Calculated properties

Q: What does PBE give for B2 ScAg?
A: The volume per atom is 20.2 Å³/atom.
Experiment gives it a volume of 19.86 Å³/atom (diffraction).

Task: estimate the PET-MAD-S 1.6 (machine-learned potential) result for PtCoO2 in R-3m (-1.5% biaxial strain in the (0001) plane).
Answer: ΔE vs. the undeformed cell 7.598 meV/atom and avg. in-plane stress (+ = tension) -7.886 GPa

Q: What does r2SCAN give for WMoC in Pnc2?
A: The theoretical VBM–CBM gap is 0.00 eV.

Task: estimate the SevenNet-l3i5+D3(BJ) (machine-learned potential) result for MoWS4 in R3m, rhombohedral (+3% axial strain in the [11-20] direction).
Answer: volume per atom 17.5 Å³/atom

Q: What does MACE-MPA-0 (machine-learned potential) give for Zn5Sc in P6/mmm, hexagonal?
A: The C44 is 57.33 GPa, the polycrystalline Poisson's ratio ν (Hill average) is 0.230, the longitudinal wave speed c_L in a polycrystal is 4.822 km s⁻¹, the aggregate shear-wave velocity V_S is 2.857 km s⁻¹ and the Θ_D (elastic) is 374.1 K.

Q: What does PBEsol give for HfNbAlC in P-3m1?
A: The formation energy per atom is -0.66 eV/atom.

Q: What does PBE give for Fe3Si3P in Pnma, orthorhombic?
A: The formation energy per atom is -0.41 eV/atom.

Q: What does LCBOP (force field) give for an ultrathin sheet of C (biaxially strained in plane by +1.2%)?
A: The ΔE vs. the undeformed cell is 9.075 meV/atom and the average in-plane stress (tensile positive) is 4.463 N/m.

Q: What does MS2 give for an ultrathin sheet of Mo3TiS6Se2 (remark: doubtful)?
A: The ionisation energy is 5.93 eV.

Task: estimate the SCAN result for TaHfN2 in P-6m2, hexagonal.
Answer: near-Fermi-level density of states (DOS, window half-width ≈ 0.2 eV) 0.305 states/eV per atom and mean Fermi speed 5.144 10⁵ m/s

Q: What does TPSS give for WMoP2As2 in Cm (remark: doubtful: it includes the strain energy of another functional's geometry)?
A: The formation energy per atom is -0.25 eV/atom.

Task: estimate the MACE-MPA-0 (machine-learned potential) result for PdNiGeSi in Pm, monoclinic (+2% equibiaxial strain in (100), other strain components zero).
Answer: ΔE vs. the undeformed cell 9.524 meV/atom and avg. in-plane stress (+ = tension) 5.027 GPa